First-principles data

## AgMg2InTe4 [I-42m]
HSE06 hybrid DFT results
theoretical smallest direct gap: 2.06 eV

## Sn2Te5 [C2/m, no. 12]
r²SCAN+rVV10, harmonic results
lowest Γ-point optical phonon frequency (r2SCAN, negative if imaginary): 24 1/cm
ω_max(Γ) (r2SCAN, no LO-TO splitting): 173 1/cm
r2SCAN minimum phonon frequency ω_min over cell-doubling modes (< 0 if imaginary): 16 1/cm
largest imaginary phonon frequency (r2SCAN, given as negative, 0 if none): 0 1/cm
ω_max (r2SCAN): 179 1/cm
phonon DOS centroid (r2SCAN): 89 1/cm

## Cd2SiO4 (cadmium orthosilicate) [Pnma, no. 62]
r²SCAN+rVV10 results
incompressibility: 63 GPa
measured: Cd2SiO4 (Fddd): bulk modulus 119.2 GPa (single crystal, 298 K, single-crystal X-ray diffraction in a diamond-anvil cell to 9.51 GPa)

## Ag2CdSnS4 [I-42m], (001) surface
r2SCAN meta-GGA results
IP: 5.53 eV

## spinel mercury chromite
r2SCAN meta-GGA results
volume per atom: 11.7 Å³/atom
measured: volume 11.53 Å³/atom (293 K, diffraction)

## Cu2Mg Laves phase
r2SCAN meta-GGA results
r²SCAN adsorption energy of S: -2.317 eV

## (0001)-oriented Bi3Sr5 surface [P63/mcm, no. 193]
r2SCAN meta-GGA results
surface energy: 0.46 J/m2

## C14 YOs2 [P63/mmc], (10-11) surface
r²SCAN+rVV10 results
work function: 3.37 eV

## NiCoSi [Pnma, no. 62]
r2SCAN meta-GGA results
remark: the magnetic order is undecided
magnetization M: 0.42 Bohr magnetons per atom

## AlTaO4 [Pbcn]
HSE06 hybrid DFT results
magnetization M: 0.00 Bohr magnetons per atom

## NiCu3 [Cmmm]
r2SCAN meta-GGA results
remark: the magnetic order is undecided
magnetization M: 0.08 Bohr magnetons per atom

## Mo2NbO8 [P-3m1, no. 164]
r2SCAN meta-GGA results
contribution of {0001} to the surface area of the equilibrium crystal shape (ECS): 59.5 %

## GaTm2Te [Cmcm, no. 63]
r2SCAN meta-GGA results
ρ: 8.84 g/cm^3
formation energy with respect to competing phases: -6 meV per atom
N(E_F): 0.56 per eV per atom

## (111)-oriented Rh3Mg surface [Pm-3m, no. 221]
r2SCAN meta-GGA results
surface energy: 1.71 J/m2

## ZrCuSiAs [P4/nmm]
DFT (PBEsol) results
incompressibility: 140 GPa

## Y2PbTe4 [Pnma, no. 62]
r²SCAN+rVV10 results
remark: with spin-orbit coupling
formation energy with respect to competing phases: 42 meV per atom

## GaZn2KTe4 [I-42m, no. 121]
HSE06 hybrid DFT results
theoretical smallest direct gap: 1.31 eV
theoretical band gap in the presence of spin-orbit coupling: 1.04 eV
ρ: 4.63 g/cm^3
formation energy with respect to competing phases: 145 meV per atom

## orthorhombic barium silicide
r2SCAN meta-GGA results
volume per atom: 29.5 Å³/atom
measured: volume 29.03 Å³/atom (diffraction)

## Sr16Al24O48NSe3 [F-43m]
r2SCAN meta-GGA results
volume per atom: 17.4 Å³/atom

## Cr7GaCa8F40 [P-1, no. 2]
r²SCAN+U results
theoretical electronic band gap: 3.35 eV

## ScCaSb [P4/nmm, no. 129]
r²SCAN+rVV10 results
remark: the magnetic order is undecided
magnetization M: 0.00 Bohr magnetons per atom

## BaMo3O10 (barium trimolybdate) [P21/c, no. 14]
HSE06 hybrid DFT results
volume per atom: 14.2 Å³/atom

## MgLiAs [F-43m, no. 216]
r²SCAN+rVV10 results
formation energy from the elements: -0.89 eV per atom

## BaZnS2 [Pnma], carriers: electrons
HSE06 hybrid DFT results
smallest HSE06 direct gap between the first and second conduction bands near the band edge: 0.35 eV
min[E_CB2(k) − E_CB1(k)] for k near the CBM (HSE06, up to 5 eV): 0.35 eV

## ZrOTe [P4/nmm, no. 129]
r²SCAN+D4 results
volume per atom: 20.2 Å³/atom

## Ag3BaF6 [Cmmm, no. 65]
HSE06 hybrid DFT results
theoretical smallest direct gap: 1.25 eV
theoretical band gap in the presence of spin-orbit coupling: 1.23 eV

## Ta3C [R-3m]
r2SCAN meta-GGA results
volume per atom: 15.1 Å³/atom

## (11-21)-oriented Al5Li surface [P6/mmm, no. 191]
r²SCAN+rVV10 results
work function: 4.16 eV

## HfGe2O6 [C2/c]
r²SCAN+rVV10 results
degree of elongation of the equilibrium particle shape: 1.09
flatness of the Wulff construction: 1.11
fractional area of the dominant set of symmetry-equivalent faces on the Wulff polyhedron: 43 %
area-weighted mean surface energy from the Wulff construction: 1.04 J/m2
formation energy ΔE_f for a 5 nm crystallite: -2.343 eV per atom
sphericity (Wulff construction): 0.885

## TaRu2Be [Fm-3m]
r2SCAN meta-GGA results
shear modulus μ: 85 GPa
Young modulus: 230 GPa

## Y4CoCu3 [Pm]
r2SCAN meta-GGA results
average vacancy-set energy: 1.52 eV

## GaZnAgS3 [I-42d, no. 122]
r2SCAN meta-GGA results
ρ: 4.51 g/cm^3
formation energy with respect to competing phases: 17 meV per atom
cohesive energy: 3.39 eV per atom